Within r2SCAN meta-GGA, Bi2 Cl1 O4 Yb1 (P4/mmm) (at a temperature of 600 K) is found to have a phonon thermal conductivity along the a axis of 4.8 W/mK, a κ_lat (b axis) of 4.8 W/mK and a lattice thermal conductivity along [001] of 0.73 W/mK. Na2 Ni1 O2 (Cmc2_1) was studied in r2SCAN+U (remark: signs depend on the cell's orientation), where its e15 component of the piezoelectric stress tensor equals -0.15 C m⁻², its e24 component of the piezoelectric stress tensor equals -0.09 C m⁻², its e31 component of the piezoelectric stress tensor equals 0.07 C m⁻², its e32 component of the piezoelectric stress tensor equals 0.27 C m⁻² and its e33 component of the piezoelectric stress tensor equals -0.20 C m⁻². wurtzite BP (P63mc) was studied in r2SCAN meta-GGA (remark: without LO-TO splitting), where its highest phonon wavenumber at q = 0 (without LO–TO splitting) equals 815 cm^-1. When BP (zinc blende, F-43m) is measured, the highest zone-centre phonon is 794 cm⁻¹ (300 K, Raman scattering). Within r2SCAN meta-GGA, In1 S2 Sc1 (R3m) is found to have a powder SHG coefficient of 30.7 pm/V, a largest second-harmonic generation d coefficient for all-parallel polarisations of 64.8 pm/V and a Miller's delta of 0.042 pm/V. Within r2SCAN meta-GGA, SrCa3O4 (Pm-3m) (at 300 K) is found to have a lattice heat conductivity of 11 W/mK, a κ_L (isotopically pure) of 11 W/mK, a lattice thermal conductivity at a crystallite size of 100 nm of 5.9 W/mK, a lattice heat diffusivity of 4.5 mm²/s, a volumetric heat capacity at constant volume of 2.43 MJ/(m³ K) and a C_v-weighted anharmonic phonon linewidth as % of frequency of 3.0. stannite Cu2ZnSiTe4 (I-42m) was studied in r2SCAN+SOC (remark: The undoped crystal's own electrons and holes change the coefficient by 10 μV/K or more up to 10¹⁹ per cm³ at 600 K and up to 10¹⁹ at 900 K, and the second set's often at heavier doping and lower temperature too. Those values, of which some even have their sign reversed, hang on the gap, and on giving electrons and holes the same relaxation time. r2SCAN usually makes a gap too narrow. HSE06 gives these bands a gap of 0.84 eV), where its undoped electrical conductivity over relaxation time along the a axis at room temperature equals 0.0014 ×10¹⁸ per Ω m s, its undoped electrical conductivity over relaxation time along the a axis at 600 K equals 0.13 ×10¹⁸ per Ω m s, its undoped electrical conductivity over relaxation time along the a axis at 900 K equals 0.82 ×10¹⁸ per Ω m s, its σ_c/τ (undoped, 300 K) equals 0.0012 ×10¹⁸ per Ω m s, its σ_c/τ (undoped, 600 K) equals 0.11 ×10¹⁸ per Ω m s and its σ_c/τ (undoped, 900 K) equals 0.67 ×10¹⁸ per Ω m s. Ca2 Hf1 O4 (Pbam) was studied in r2SCAN meta-GGA, where its Δa/a_0 in percent at a ΔV/V_0 of 1% equals 0.29, its relative change in lattice constant b (%) for a volume expansion of 1% equals 0.47 and its percent c-axis strain at 1% volumetric strain equals 0.25. cubic perovskite CsMnF3 (at a temperature of 300 K) was studied in r2SCAN+U, where its percentage ratio of third-order to harmonic forces under classical thermal sampling equals 28, its 100 × τ_4ph⁻¹/τ_total⁻¹ for heat-carrying modes equals 11 and its tunnelling contribution as a percentage of thermal conductivity equals 8. Within r2SCAN meta-GGA, Ni1 O1 Zr3 (Cmcm) (at a temperature of 300 K) is found to have a phonon frequency at which cumulative κ_lat reaches 50% of the total of 67 cm^-1 and a phonon frequency at which cumulative κ_lat reaches 90% of the total of 146 cm^-1. N-type carriers in chalcopyrite ZnGeP2 was studied in HSE06+SOC, where its S at carrier concentration 1e+18 cm⁻³ and T = 300 K equals -488 μV/K, its S at carrier concentration 1e+19 cm⁻³ and T = 300 K equals -293 μV/K, its S at carrier concentration 1e+20 cm⁻³ and T = 300 K equals -121 μV/K and its S at carrier concentration 1e+21 cm⁻³ and T = 300 K equals -58 μV/K. Within r2SCAN meta-GGA, Cu3 S3 Ta1 Te1 (R3m) (remark: signs depend on the cell's orientation) is found to have an EO coefficient r33 of -1.18 pm/V, an EO coefficient r13 of 1.08 pm/V, an EO coefficient r51 of 0.84 pm/V and an EO coefficient r22 of 0.06 pm/V. BaNiSn3 (I4mm) was studied in r2SCAN meta-GGA, where its superconducting Tc (mu* = 0.10) equals 0.15 K and its superconducting Tc (mu* = 0.16) equals 0.00 K.